First-principles data

| crystal | symmetry | case | functional | remark | result | expt. |
|---|---|---|---|---|---|---|
| As3Ga5NP | P1 | ordered P1 structure with 45% unlike-atom pairs | PBEsol+D3(BJ) | doubtful: it includes the strain energy of another functional's geometry | energy relative to the Cm ordering with 42% unlike pairs 1.782 meV/atom | - |
| Cu2AlGaO4 | R-3m | - | MACE-MPA-0+D3(BJ) (machine-learned potential) | without LO-TO splitting | ω_max(Γ) 747 1/cm | - |
| MoSi4Ti3 | Pm | ε_biax = -4.5% in the (001) plane | SevenNet-l3i5 (machine-learned potential) | - | E_strained − E_unstrained 42.94 meV/atom; average in-plane stress (σxx + σyy)/2 (tensile > 0) -10.47 GPa | - |
| nevskite (BiSe) | - | uniaxial strain ∥ [1-100]: -0.75% | vdW-DF3-opt1 | - | E_strained − E_unstrained 0.180 meV/atom; σ_uniaxial (tensile > 0) -0.325 GPa | - |
| ordered Sc0.6In0.4N | Immm | under biaxial strain of +3% in the (100) plane, other dimensions fixed | PET-MAD-S 1.6 (machine-learned potential) | - | E_strained − E_unstrained 29.72 meV/atom; average in-plane stress (σxx + σyy)/2 (tensile > 0) 12.71 GPa | - |
| FMg6NSi2 | Fm-3m | ε_biax = +0.8% in the (111) plane | SG4 | - | calculated band gap 0.0 eV | - |
| GeSe2Sr | Pmc21 | - | MGGAC | - | calculated band gap 1.2 eV | - |
| TiAl3-type InPd3 | I4/mmm | ε_biax = -1% in the (001) plane | MS2 | - | calculated band gap 0.0 eV | - |
| BaBiS3 | P-1 | - | r2SCAN meta-GGA | doubtful: it includes the strain energy of another functional's geometry | E_f -1.1 eV/atom | - |
| half-Heusler PtSnU | - | - | r2SCAN meta-GGA | - | net spin moment 0.7 Bohr magnetons per atom | - |
| BaPb3 | Pm-3m | - | DFT (PBEsol) | doubtful | near-Fermi-level density of states (DOS, window half-width ≈ 0.2 eV) 0.317 states/eV per atom; mean Fermi speed 4.644 10⁵ m/s | - |
| CuAlF6 | P-3 | -0.8% biaxial strain in the (0001) plane | DFT (PBEsol) | doubtful | cell volume per atom 11 A^3/atom | - |
| La2In2SeS5 | Cm | - | optB88-vdW | doubtful: it includes the strain energy of another functional's geometry | E_f -1.4 eV/atom | - |
| InSc3N4 | Imm2 | - | DFT (PBEsol) | - | polycrystalline transverse sound velocity 3.700 km s⁻¹; elastic Debye temperature θD 518.0 K | - |
| Ba2S5SnSr2 | P1 | ordered P1 structure with 56% unlike-atom pairs | HSE06 hybrid DFT | doubtful: it includes the strain energy of another functional's geometry | relative energy vs. Cm ordering -14.83 meV/atom | - |
| FeIr7 | Fm-3m | - | HSE06 hybrid DFT | - | cell volume per atom 14 A^3/atom | - |
| F6MoZn | P4/mmm | ordered P4/mmm structure with 33% unlike-atom pairs | DFT (PBEsol) | - | net spin moment 0.2 Bohr magnetons per atom | - |
| LaYP2 | R-3m | - | MACE-MPA-0 (machine-learned potential) | - | elastic constant C44 60.87 GPa; ν (Hill average) 0.222; speed of sound (longitudinal, polycrystalline) 5.538 km s⁻¹; polycrystalline transverse sound velocity 3.310 km s⁻¹; elastic Debye temperature θD 372.4 K | - |
| C14H16N2O6 | P-1 | - | PET-MAD-S 1.6+D3(BJ) (machine-learned potential) | - | cell volume per atom 9 A^3/atom | volume = 9.51 Å³/atom (298 K, diffraction) |
| Ti2S3 | R-3 | +1.5% uniaxial strain along [11-20] | HSE06 hybrid DFT | - | calculated band gap 0.0 eV | - |
| Mg2Ni | I4/mcm | - | PET-OMat-S (machine-learned potential) | - | cell volume per atom 17 A^3/atom | Mg2Ni (P6222): volume = 17.25 Å³/atom (diffraction) |
| Cd7Ir3 | Im-3m | ε_biax = -0.5% in the (111) plane | CHGNet 0.3.0 (machine-learned potential) | - | E_strained − E_unstrained 0.177 meV/atom; average in-plane stress (σxx + σyy)/2 (tensile > 0) -0.287 GPa | - |
| C5H10N2Te2 | C2/c | external pressure of 6 GPa | r2SCAN+D3(BJ) | - | CBM effective mass 1.01 mₑ | - |
| TaPt4S7Se3 | P3m1 | +4.5% shear strain between [1-100] and [0001] | HSE06+D3(BJ) | - | near-Fermi-level density of states (DOS, window half-width ≈ 0.4 eV) 0.117 states/eV per atom | - |